| Crystal | Space group | System | Method | Cell volume per atom [Å³/atom] | measured |
|---|---|---|---|---|---|
| In4BN4Sb | R3m | at 3 GPa | PBEsol | 15.6 | - |
| gold | No. 225 | - | MS2 | 17.2 | volume = 16.96 Å³/atom (diffraction) |
| LiZn2ScSe4 | No. 121 | at 1.5 GPa | r2SCAN | 23.6 | - |
| CaMgInZn3 | No. 139 | - | PET-OMAD-S (machine-learned potential) | 19.8 | - |
| Li2AlIrO4 | No. 10 | +2% biaxial strain in the (100) plane | r2SCAN+SOC | 9.2 | - |
| AlBN2 | No. 160 | at 15 GPa | PET-MAD-S 1.6 (machine-learned potential) | 7.7 | - |
| Sn4TiS4Se6 | No. 156 | +2.25% biaxial strain in the (0001) plane | SevenNet-l3i5+D3(BJ) (machine-learned potential) | 24.1 | - |
| SnSTe | No. 24 | -1% uniaxial strain along [100] | r2SCAN+D3(BJ)+SOC | 33.4 | - |